First-principles data

the AlBNP(11-20) surface (space group P3m1) (9.5 Å thick) was studied in PBE, where its computed energy gap equals 1.61 eV.
Pb3S2Se (space group I4/mmm) was studied in PBE, where its atomic volume equals 28.0 A^3/atom.
cristobalite-type GeO2 (space group P4_12_12) was studied in r2SCAN+rVV10, where its computed energy gap equals 3.61 eV. Experiment gives GeO2 (rutile, P42/mnm) a band gap of 4.68 eV.
Within PBE0, Pb_Ga (site 2 of 2) in Lu3GaO6 (space group R-3) (1/4 substitution) is found to have a computed energy gap between occupied and unoccupied states of 1.796 eV, a net magnetic moment of the simulation cell (spin only) of 1 μ_B and a maximum site-projected spin moment of 0.175 μ_B.
Within MACE-MPA-0 (machine-learned potential), ordered MgGe0.5Sn0.25Si0.25N2 (space group P1) is found to have a bulk modulus B of 145 GPa.
Ta_Nb in TiNbCuAl5 (space group P4/mmm) (1/4 substitution) was studied in PET-OMat-S (machine-learned potential), where its energy of substitution equals 0.34 eV.
the In3PAsSb(010) surface (space group Imm2) (6.6 Å thick) was studied in TPSS (remark: doubtful: it includes the strain energy of another functional's geometry), where its surface energy per unit area equals 0.44 J/m^2.
Within PBEsol, the TiSiC2(11-20) surface (space group P3m1) (9.7 Å thick) is found to have a surface energy per unit area of 2.05 J/m^2.
Neutral Vac_V in rutile VO2 (space group P4_2/mnm) (simulation box of 24 atoms) was studied in LDA (remark: doubtful), where its mean density of states in a window of roughly ±0.4 eV centred on EF equals 0.406 states/eV per atom.
A 2D slab of PbZnSe2 (space group R3m) (1 layer thick) was studied in HSE03 (remark: doubtful), where its electron affinity (EA) equals 4.40 eV.
Within PBEsol, CoNi3Si8 (space group Pm-3m) is found to have a mean density of states in a window of roughly ±0.4 eV centred on EF of 0.198 states/eV per atom.
TiZrNTe2 (space group R3m) was studied in PBE+D3(BJ), where its lowest Γ-point phonon frequency excluding acoustic modes (imaginary reported as negative) equals 67.90 cm^-1.
Within rSCAN, Te substituting for P in Al4PAs2Sb (space group P-42m) (1 in 4) (remark: doubtful: it includes the strain energy of another functional's geometry) is found to have an energy of substitution of 1.25 eV.
the monoclinic KO3Cl(010) surface (8.4 Å thick) was studied in r2SCAN, where its IP equals 6.86 eV.
Within LDA, the tetragonal LaVO4(110) surface (7.9 Å thick) (remark: doubtful: it includes the strain energy of another functional's geometry) is found to have a surface energy per unit area of 0.89 J/m^2.
Neutral Si_Ge (site 2 of 2) in Ge2SiN4 (space group P2_1/m) (simulation box of 28 atoms) was studied in r2SCAN, where its computed widest band gap in the vicinity of the Fermi level equals 3.474 eV and its computed energy gap between occupied and unoccupied states equals 3.474 eV.
Si6Ge2CSn3 (space group Cm) was studied in rev-vdW-DF2, where its atomic volume equals 22.5 A^3/atom.
Within PET-OMat-S (machine-learned potential), neutral V_B in a sheet of BN (nitrogen-rich, 32 atoms/cell) is found to have a defect formation enthalpy ΔHf of 7.35 eV.
Neutral V_Be in KBe2BO3F2 (space group R32) (simulation box of 36 atoms) was studied in PBEsol, where its computed widest band gap in the vicinity of the Fermi level equals 5.151 eV and its computed energy gap between occupied and unoccupied states equals 0.052 eV. In the lab, undoped KBe2BO3F2 (R32) shows an optical gap of 8.45 eV (UV absorption edge).
A 2D slab of HfSn3S8 (space group C2/m) (1 layer thick) was studied in PET-OMat-S+D3(BJ) (machine-learned potential), where its formation energy from the elements equals -0.73 eV/atom.
The (100) surface of chalcostibite CuSbS2 (space group Pnma) (9.0 Å film) was studied in PBEsol, where its computed lowest direct band-gap energy E_dir equals 0.656 eV. Measurements on bulk CuSbS2 (Pnma) find a smallest direct gap of 1.6 eV (300 K, optical absorption).
Within LDA, a 2D slab of WNbS4 is found to have a mean density of states in a window of roughly ±0.4 eV centred on EF of 0.440 states/eV per atom.
Within HSE06, the wurtzite HgSe(11-20) surface (4.3 Å thick) is found to have an electron affinity (EA) of 3.75 eV.
the ordered Ge0.75Si0.25(10-10) surface (space group P6_3mc) (13.7 Å slab, dangling bonds saturated with H) was studied in PBEsol, where its electron affinity (EA) equals 3.76 eV.